Benchmark for C4H5EuN2O7S (P21/c)

### Volume
| source | value | notes |
|---|---|---|
| expt. | 10.64 Å³/atom | 293 K, diffraction |
| r2SCAN+rVV10 | 10.46 Å³/atom | calculated |